Simulation summary

formula  case  theory  calculated largest gap near E_F [eV]  calculated energy separation between the highest filled and lowest empty states [eV]  measured
chalcopyrite CdGeP₂  B at the Ge position (BGe), 1-in-8 replacement  EV93  1.450  0.000  undoped CdGeP2 (I-42d): band gap = 1.8 eV